Simulation summary

Within PBE, Pb2HfZrO6 in R3m, #160 (at 1.5 GPa) is found to have a cell length a of 5.887 Å, a c-axis lattice parameter of 14.65 Å, a calculated density of 8.839 g/cm^3, a mean nearest-neighbor separation of 2.123 Å, a min. Zr–1NN distance of 2.044 Å and a distance from Zr to its farthest first-shell neighbor of 2.186 Å.
delta-Pd2Al3 ((11-20) biaxial strain, ε = -3%) was studied in PBEsol, where its cell length a equals 4.132 Å, its c-axis lattice parameter equals 5.009 Å, its calculated density equals 6.418 g/cm^3, its mean nearest-neighbor separation equals 2.458 Å, its min. Pd–1NN distance equals 2.453 Å and its distance from Pd to its farthest first-shell neighbor equals 2.902 Å. Experimentally, unstrained Pd2Al3 (D5_13, P-3m1) has a = 4.219, c = 5.161 Å. Experimentally, unstrained Pd2Al3 (P-3m1) has a density of 6.132 g/cm³ (X-ray).
ZrTiPt2Si4 in Pm (-1.5% biaxial strain in the (010) plane) was studied in PBE, where its cell length a equals 5.177 Å, its cell parameter along the b axis equals 4.120 Å, its c-axis lattice parameter equals 5.661 Å, its calculated density equals 8.822 g/cm^3, its mean nearest-neighbor separation equals 2.579 Å and its min. Pt–1NN distance equals 2.536 Å.
Zr2Ti3N5 in R-3m, #166 (at 4.5 GPa) was studied in PBEsol, where its cell length a equals 3.065 Å, its c-axis lattice parameter equals 37.45 Å, its calculated density equals 6.477 g/cm^3, its mean nearest-neighbor separation equals 2.144 Å, its min. Ti–1NN distance equals 2.122 Å and its distance from Ti to its farthest first-shell neighbor equals 2.124 Å.
Within PBE, Li6CS in P-6m2, #187 ((0001) biaxial strain, ε = +1.5%) is found to have a cell length a of 4.053 Å, a c-axis lattice parameter of 7.206 Å, a calculated density of 1.389 g/cm^3, a mean nearest-neighbor separation of 2.186 Å, a min. S–1NN distance of 2.340 Å and a distance from S to its farthest first-shell neighbor of 2.800 Å.
FeCoB in Ima2 (-3% biaxial strain in the (001) plane) was studied in PBE, where its cell length a equals 4.086 Å, its cell parameter along the b axis equals 4.899 Å, its c-axis lattice parameter equals 5.174 Å, its calculated density equals 8.053 g/cm^3, its mean nearest-neighbor separation equals 2.102 Å and its min. Fe–1NN distance equals 2.131 Å.
InGa2As2Sb in Imm2, #44 ((001) biaxial strain, ε = +1%) was studied in PBEsol, where its cell length a equals 4.232 Å, its cell parameter along the b axis equals 12.79 Å, its c-axis lattice parameter equals 5.885 Å, its calculated density equals 5.483 g/cm^3, its mean nearest-neighbor separation equals 2.523 Å and its min. Sb–1NN distance equals 2.648 Å.
Ru3Ir2Co in C2/m, #12 was studied in PBEsol, where its cell length a equals 8.796 Å, its cell parameter along the b axis equals 2.659 Å, its c-axis lattice parameter equals 7.430 Å, its calculated density equals 15.79 g/cm^3, its mean nearest-neighbor separation equals 2.597 Å and its interaxial angle β in the conventional cell equals 115.4 deg.
Within PBEsol, In2GaBi3 in C222, #21 ((100) biaxial strain, ε = +1.6%) is found to have a cell length a of 6.764 Å, a cell parameter along the b axis of 20.90 Å, a c-axis lattice parameter of 4.848 Å, a calculated density of 8.976 g/cm^3, a mean nearest-neighbor separation of 3.054 Å and a min. In–1NN distance of 3.061 Å.
Within PBEsol, Hf3Ge3N8 in R-3m, #166 is found to have a cell length a of 6.147 Å, a c-axis lattice parameter of 14.89 Å, a calculated density of 8.846 g/cm^3 and a mean nearest-neighbor separation of 1.971 Å.
PtSnWSe6 in P3m1, #156 (at 2 GPa) was studied in rev-vdW-DF2, where its cell length a equals 3.654 Å, its c-axis lattice parameter equals 16.94 Å, its calculated density equals 8.232 g/cm^3, its mean nearest-neighbor separation equals 2.596 Å, its min. Sn–1NN distance equals 2.685 Å and its distance from Sn to its farthest first-shell neighbor equals 2.689 Å.
Co2PbBi3 in Pnnm was studied in PBE, where its cell length a equals 8.698 Å, its cell parameter along the b axis equals 17.98 Å and its c-axis lattice parameter equals 3.671 Å.
Within PBEsol, TaNbO5 in I4mm, #107 is found to have a cell length a of 5.239 Å, a c-axis lattice parameter of 9.594 Å, a calculated density of 4.462 g/cm^3, a mean nearest-neighbor separation of 1.904 Å, a min. O–1NN distance of 1.882 Å and a distance from O to its farthest first-shell neighbor of 1.926 Å.
Within PBE, Hf2ZrSiO8 in Cm, #8 (at 2.5 GPa) is found to have a cell length a of 15.04 Å, a cell parameter along the b axis of 3.208 Å, a c-axis lattice parameter of 6.185 Å, a calculated density of 6.728 g/cm^3, a mean nearest-neighbor separation of 1.893 Å and a min. Si–1NN distance of 1.687 Å.
CuSiN2 in Pna2_1, #33 (at 2.5 GPa) was studied in PBE, where its cell length a equals 5.149 Å, its cell parameter along the b axis equals 6.297 Å, its c-axis lattice parameter equals 5.040 Å, its calculated density equals 4.862 g/cm^3, its mean nearest-neighbor separation equals 1.814 Å and its ⟨d⟩ from the Cu site to its 4 NNs equals 2.037 Å.
Within PBEsol, D022 TiAl3 (at 1.5 GPa) is found to have a cell length a of 3.799 Å, a c-axis lattice parameter of 8.517 Å, a calculated density of 3.479 g/cm^3, a mean nearest-neighbor separation of 2.687 Å, a min. Ti–1NN distance of 2.687 Å and a distance from Ti to its farthest first-shell neighbor of 2.854 Å. Experiment gives TiAl3 (I4/mmm) at ambient pressure a density of 3.35 g/cm³. Experiment gives TiAl3 (TiAl3 type (DO22), I4/mmm) at ambient pressure a = 3.85, c = 8.6 Å.
Within PBE+D3(BJ), HfZrTiTe6 in P3m1, #156 ((0001) biaxial strain, ε = +1.5%) is found to have a cell length a of 3.873 Å, a c-axis lattice parameter of 19.31 Å, a calculated density of 7.172 g/cm^3, a mean nearest-neighbor separation of 2.846 Å, a min. Hf–1NN distance of 2.868 Å and a distance from Hf to its farthest first-shell neighbor of 2.868 Å.
Within PBE, TiNb2TaC4 in P2/m, #10 ((100) biaxial strain, ε = +2.4%) is found to have a cell length a of 5.380 Å, a cell parameter along the b axis of 3.218 Å, a c-axis lattice parameter of 5.582 Å, a calculated density of 8.471 g/cm^3, a mean nearest-neighbor separation of 2.238 Å and a min. Ti–1NN distance of 2.229 Å.
Na2CoGaO4 in P-3m1, #164 (at 15 GPa) was studied in PBE, where its cell length a equals 2.894 Å, its c-axis lattice parameter equals 10.25 Å, its calculated density equals 5.329 g/cm^3, its mean nearest-neighbor separation equals 2.036 Å, its min. Co–1NN distance equals 1.926 Å and its distance from Co to its farthest first-shell neighbor equals 1.926 Å.
Within PBEsol, Ge2Sb2Te5 in Cm, #8 (-1.2% [010] uniaxial strain) is found to have a cell length a of 13.36 Å, a cell parameter along the b axis of 5.935 Å, a c-axis lattice parameter of 9.432 Å, a calculated density of 6.414 g/cm^3, a mean nearest-neighbor separation of 2.847 Å and a min. Ge–1NN distance of 2.740 Å. Experiment gives unstrained Ge2Sb2Te5 (trigonal, P-3m1) a density of 6.441 g/cm³ (X-ray density).
Sn2Ge5Se7 in C2/m, #12 (-1% [001] uniaxial strain) was studied in PBEsol, where its cell length a equals 17.49 Å, its cell parameter along the b axis equals 4.021 Å, its c-axis lattice parameter equals 9.797 Å, its calculated density equals 5.999 g/cm^3, its mean nearest-neighbor separation equals 2.754 Å and its min. Ge–1NN distance equals 2.703 Å.
Ni2InSb in Immm (at 4 GPa) was studied in PBE, where its cell length a equals 4.480 Å, its cell parameter along the b axis equals 4.481 Å, its c-axis lattice parameter equals 6.340 Å, its calculated density equals 9.237 g/cm^3, its mean nearest-neighbor separation equals 2.744 Å and its min. Ni–1NN distance equals 2.744 Å.
TaNb3N4 in R-3m was studied in PBEsol, where its cell length a equals 3.090 Å, its c-axis lattice parameter equals 30.48 Å, its calculated density equals 10.19 g/cm^3, its mean nearest-neighbor separation equals 2.182 Å, its min. Ta–1NN distance equals 2.168 Å and its distance from Ta to its farthest first-shell neighbor equals 2.168 Å.
BaY2Zr in P-6m2, #187 (-1% [1-100] uniaxial strain) was studied in PBEsol, where its cell length a equals 3.508 Å, its c-axis lattice parameter equals 11.81 Å, its calculated density equals 5.319 g/cm^3, its mean nearest-neighbor separation equals 3.320 Å, its min. Ba–1NN distance equals 3.508 Å and its distance from Ba to its farthest first-shell neighbor equals 3.930 Å.
Within PBE+D3(BJ), VSn4S9Se in P3m1, #156 ((0001) biaxial strain, ε = -1.2%) is found to have a cell length a of 3.565 Å, a c-axis lattice parameter of 29.13 Å, a calculated density of 4.625 g/cm^3, a mean nearest-neighbor separation of 2.534 Å, a min. V–1NN distance of 2.394 Å and a distance from V to its farthest first-shell neighbor of 2.566 Å.
Rb4Cd3MnF12 in R-3m was studied in PBE+U, where its cell length a equals 6.336 Å and its c-axis lattice parameter equals 32.21 Å.
TiVWGe6 in P2, #3 (+1.2% [010] uniaxial strain) was studied in PBE, where its cell length a equals 4.871 Å, its cell parameter along the b axis equals 6.781 Å, its c-axis lattice parameter equals 4.881 Å, its calculated density equals 8.533 g/cm^3, its mean nearest-neighbor separation equals 2.650 Å and its min. Ti–1NN distance equals 2.676 Å.
PtBi2 in I4/mmm (-1% biaxial strain in the (001) plane) was studied in PBE+D3(BJ), where its cell length a equals 3.360 Å, its c-axis lattice parameter equals 12.77 Å, its calculated density equals 14.13 g/cm^3, its mean nearest-neighbor separation equals 2.966 Å, its min. Bi–1NN distance equals 2.966 Å and its distance from Bi to its farthest first-shell neighbor equals 2.966 Å. As measured, unstrained PtBi2 (pyrite, Pa-3) has a density of 13.526 g/cm³ (298 K).
Within PBEsol, epsilon-TaN in P-62m, #189 ((0001) biaxial strain, ε = +3%) is found to have a cell length a of 5.338 Å, a c-axis lattice parameter of 2.862 Å, a calculated density of 13.75 g/cm^3, a mean nearest-neighbor separation of 2.115 Å, a min. N–1NN distance of 2.081 Å and a distance from N to its farthest first-shell neighbor of 2.183 Å. Experimentally, unstrained TaN (hexagonal, P-62m) has a density of 14.1 g/cm³ (directly measured, not X-ray density). Experimentally, unstrained TaN (ε, hexagonal, P-62m) has a = 5.191, c = 2.906 Å.
Within PBEsol, WMoN in R3m, #160 is found to have a cell length a of 2.875 Å, a c-axis lattice parameter of 14.91 Å, a calculated density of 13.71 g/cm^3, a mean nearest-neighbor separation of 2.141 Å, a min. Mo–1NN distance of 2.141 Å and a distance from Mo to its farthest first-shell neighbor of 2.141 Å.
Ga2AlN3 in P3m1, #156 was studied in PBEsol, where its cell length a equals 3.158 Å, its c-axis lattice parameter equals 15.38 Å, its calculated density equals 5.213 g/cm^3, its mean nearest-neighbor separation equals 1.919 Å, its min. Ga–1NN distance equals 1.934 Å and its distance from Ga to its farthest first-shell neighbor equals 1.960 Å.
C49 ZrSi2 was studied in PBE, where its cell length a equals 3.705 Å, its cell parameter along the b axis equals 14.80 Å, its c-axis lattice parameter equals 3.677 Å, its calculated density equals 4.856 g/cm^3, its mean nearest-neighbor separation equals 2.584 Å and its min. Zr–1NN distance equals 2.722 Å. Experimentally, it has a = 3.697, b = 14.74, c = 3.666 Å (powder, Debye-Scherrer X-ray diffraction, on the paper's own axes) and a density of 4.88 g/cm³ (orthorhombic, theoretical density).